| crystal | symmetry | case | theory | theoretical smallest direct gap [eV] | experimental value |
|---|---|---|---|---|---|
| NbNO | No. 109 | under biaxial strain of -1.5% in the (001) plane | LAK | 2.018 | NbNO (P21/c): band gap 2.1 eV (film) |